With PET-MAD-S 1.6 (machine-learned potential), we obtain for vacancy-ordered double perovskite rubidium hexaiodoplatinate a formation energy from the elements of -1.08 eV/atom.
Calculations on Sr substituting for Y in YNbO4 (P21) (1 in 4) with PW91 (remark: doubtful: it includes the strain energy of another functional's geometry) yield an energy of substitution of 4.39 eV.
With PBEsol, we obtain for the (001) surface of PdSe2 (Pa-3) (12.5 Å film) a DOS near E_F (about ±0.2 eV) of 0.454 states/eV per atom.
With PBE, we obtain for monoclinic CoCu₂Ni₅ (Pm) (remark: doubtful: it includes the strain energy of another functional's geometry) an enthalpy of mixing ΔH_mix from the R3̄m end members Ni₃Cu and Co₃Cu of 3.807 meV per atom.
With PBEsol, we obtain for In2AlGaPAs3 (Pmm2) a shear sound speed (polycrystalline) of 2.648 km s⁻¹ and a Debye characteristic temperature from elastic data of 301.6 K.
With HSE06@PBE, we obtain for a neutral fluorine interstitial in tetragonal potassium tetrafluoroaurate (KAuF₄) (I4/mcm) (24-atom cell) (remark: doubtful) a calculated largest E_g near the Fermi energy of 2.293 eV.
Experiment gives Al3GaO6 (alloy, R-3c) a band gap of 7.88 eV (film, XPS energy-loss onset). Calculations on rhombohedral Al₃GaO₆ (R3̄) with GLLB-SC yield a calculated VBM–CBM gap of 7.39 eV.
With PET-OMat-S (machine-learned potential), we obtain for K4I3Cl (Im-3m) a B_0 of 13 GPa.
With PBEsol, we obtain for a tetragonal Co₃IrRu(110) slab (I4mm) (3.7 Å film) a surface energy σ of 3.02 J/m².
With LDA, we obtain for monoclinic C₂Hf₃N₆Zr₅ (Pm) (remark: doubtful: it includes the strain energy of another functional's geometry) a formation energy from the elements of -2.07 eV/atom.
Calculations on a 2D slab of monoclinic SSe₃Sn₂ (Cm) (3 layers) with TPSS (remark: doubtful) yield an electron affinity (EA) of 5.15 eV.
With WC, we obtain for a tetragonal lanthanum vanadate(100) slab (I4₁/amd) (3.8 Å film) an electron affinity (EA) of 3.27 eV.
As measured, CuO (tenorite, C2/c) has a work function of 5.3 eV. Calculations on a (101)-oriented surface of tetragonal cupric oxide (CuO) (P4₂/mmc) (7.6 Å film) with PBEsol yield a work function of 5.44 eV.
With LDA, we obtain for monoclinic NiRh₂Te₄ (Cm) (remark: doubtful: it includes the strain energy of another functional's geometry) an enthalpy of mixing ΔH_mix from the C2/m end members Rh₃Te₄ and Ni₃Te₄ of 0.941 meV per atom.
Calculations on zinc incorporated on the aluminum sublattice (11-fold site) in δ-Al₃Ni₂ (1 in 18) with PBE yield a DOS near E_F (about ±0.4 eV) of 0.316 states/eV per atom.
Calculations on a (001)-oriented surface of clausthalite (lead selenide) (12.5 Å film) with PBE yield an ionisation energy of 4.53 eV.
Calculations on a neutral Ge vacancy in alpha-quartz GeO2 (P3121) (27-atom cell) with LDA yield a net spin magnetization integrated over the cell of 4 μ_B and a largest atomic spin magnetic moment of 0.952 μ_B.
With PET-OMAD-S (machine-learned potential), we obtain for Hg3Zn3Se3Te2S (P31m) a B_0 of 52 GPa.
As measured, KCl (Fm-3m) has an electron affinity of 0.38 eV (single crystal, additively coloured crystal with K colloids, 300-450 C, assuming metal work function 2.2 eV, electronic conductivity temperature dependence). With PBEsol, we obtain for a B2 potassium chloride(110) slab (10.9 Å film) an electron affinity (EA) of 1.39 eV.
With HSE03, we obtain for a neutral tin vacancy defect (next to 5 S and 1 Se) in a sheet of S₇SeSn₃Ti (36-atom cell) (remark: doubtful) an ionisation energy of 6.23 eV.
With RPBE, we obtain for the (0001) surface of 4H-Ge (P63/mmc) (20.0 Å film, hydrogen-capped) a work function of 4.33 eV.
Calculations on a (101)-oriented surface of tetragonal silver(II) oxide (AgO) (P4₂/mmc) (5.6 Å film) with PBEsol yield a work function of 5.69 eV.
Calculations on a neutral Cl vacancy in Tl3ClBr2 (P-6m2) (under -2.4% of biaxial strain in the (0001) plane (on the ordered crystal's own axes), 24-atom cell) with PBEsol (remark: doubtful: the moment doesn't fit the electron count, so bands are partly filled on this k-mesh) yield a net spin magnetization integrated over the cell of 0.778 μ_B and a largest atomic spin magnetic moment of 0.096 μ_B.
With PBEsol, we obtain for a (110)-oriented surface of cubic calcium hydride (CaH₂) (Fm3̄m) (5.7 Å film) a surface energy σ of 0.66 J/m².
With LDA, we obtain for a neutral aluminum antisite on the indium site in tetragonal Al₂InN₆Sc₃ (P4mm) (48-atom cell, from the pure elements) (remark: doubtful: it includes the strain energy of another functional's geometry) a defect formation energy of -2.82 eV.
With HSE06@PBE, we obtain for the (110) surface of MgSnP2 (I-42d) (8.4 Å film) a calculated VBM–CBM gap of 1.80 eV.
With PBEsol, we obtain for a neutral aluminum vacancy defect (site 1 of 2) in tetragonal AgAl₂CuSe₄ (I4̄) (32-atom cell) a mean radial displacement of the defect's first coordination shell (positive outward) of -0.181 Å and a maximum host-atom displacement of 0.262 Å.
Calculations on hafnium incorporated on the tantalum sublattice (next to 3 S and 4 Se) in monoclinic PdS₄Se₂Ta₂ (Cm) (25% Hf) with PBE+D3(BJ) (remark: doubtful) yield a DOS near E_F (about ±0.4 eV) of 0.235 states/eV per atom.
With PBE, we obtain for a tetragonal Fe₂NiRu(110) slab (P4/mmm) (8.4 Å film) a work function of 4.33 eV.
Calculations on hexagonal Br₃CsI₃Mg₂Rb (P6̄m2) with RPBE yield a formation energy from the elements of -1.48 eV/atom.
Calculations on CuAl2 (P-3m1) with PBE+D3(BJ) yield a DOS near E_F (about ±0.4 eV) of 0.252 states/eV per atom.
With PBEsol, we obtain for tin incorporated on the antimony sublattice (site 2 of 3) in a sheet of BiS₃Sb₃Te₃ (1 in 6) an energy of substitution of 0.04 eV.